First-principles data

compound, space group, case, functional, remark, result, measured
CsK2CeCl6, R3, -, PBE0, -, largest spin moment on one atom 0.981 μB, -
Cs2CaMnBr6, P-3m1, -, r²SCAN, -, largest spin moment on one atom 4.609 μB, -
MgVO3, Cmcm, +0.8% equibiaxial strain in (100), r²SCAN, -, "largest spin moment on one atom 0.793 μB; energy relative to the unstrained cell 1.519 meV/atom; mean in-plane stress, positive in tension 2.175 GPa", -
TiIn6, Fm-3m, in the unit cell of ZrIn6, GGA-PBEsol, doubtful, largest spin moment on one atom 0.000 μB, -
L12 MnNi3, Pm-3m, -2% uniaxial strain along [001], HISS, -, largest spin moment on one atom 4.058 μB, "unstrained MnNi3 (Pm-3m): ordered moment = 3.2 μB (for Mn, ordered alloy)"
BaCuF4, P4/mbm, -, HSE, -, largest spin moment on one atom 0.820 μB, -
K2CoF2Br2, C2/m, +2% equibiaxial strain in (001), TPSSh, -, largest spin moment on one atom 2.668 μB, -
ordered FrMnBr0.5Cl2.5, Amm2, "+2.4% uniaxial deformation along [100], cell otherwise fixed", MVS, not the ground state, largest spin moment on one atom 4.547 μB, -
MoV2S6, R-3, in the unit cell of MoSn2S6, HISS, -, largest spin moment on one atom 2.093 μB, -
K2FeGeTe4, I-42m, uniaxially strained by +0.5% along [001], r²SCAN, -, "largest spin moment on one atom 3.517 μB; energy relative to the unstrained cell 0.150 meV/atom; uniaxial stress, positive in tension 0.290 GPa", -
GeCu2O4, Fddd, -, rMS-RPBEl, -, largest spin moment on one atom 0.655 μB, "GeCu2O4 (I41/amd): ordered moment = 0.89 μB (for Cu, roughly, at 2 K, by neutron diffraction, on a powder)"
Mn2AlSi, P4/mmm, -, HSE, "doubtful: the cells may be in different spin or electronic states, so their differences needn't come from the stated change", largest spin moment on one atom 1.591 μB, -
MnPtBr6, R-3, -, vdW-DF-cx, -, largest spin moment on one atom 4.063 μB, -
Fe2Bi2O7, C2/m, -, PBEsol+SOC, -, "largest spin moment on one atom 2.364 μB; largest orbital moment on one atom, in size 0.007 μB", -
CuSiO3, Pmma, -, LDA, "not the ground state; doubtful: the run may have ended in a false, metastable or unconverged electronic or spin state", largest spin moment on one atom 0.001 μB, -
InGeCrF6, P3, uniaxially strained by +0.75% along [11-20], TPSSh, -, largest spin moment on one atom 2.847 μB, -
MnHfCl6, R-3, -, HISS, -, largest spin moment on one atom 4.669 μB, -
NbFeCoSi, F-43m, -, HSE, -, largest spin moment on one atom 1.406 μB, -
NaRuF6, R-3, -, MS2, -, largest spin moment on one atom 2.139 μB, -
NdTeF, Cmme, -, HSE, -, largest spin moment on one atom 2.867 μB, -
NdOF, P4/nmm, -, HSE, -, largest spin moment on one atom 2.887 μB, -
PuCl3, P6_3/m, +4.5% equibiaxial strain in (0001), r²SCAN, -, "largest spin moment on one atom 4.795 μB; energy relative to the unstrained cell 13.39 meV/atom; mean in-plane stress, positive in tension 1.677 GPa", -
MgMn3SeSTe2, Pm, in the unit cell of MgCd3SeSTe2, GGA-PBEsol, -, largest spin moment on one atom 4.415 μB, -
GdScO2, R-3m, at 8 GPa, optB86b-vdW+U, -, largest spin moment on one atom 6.842 μB, -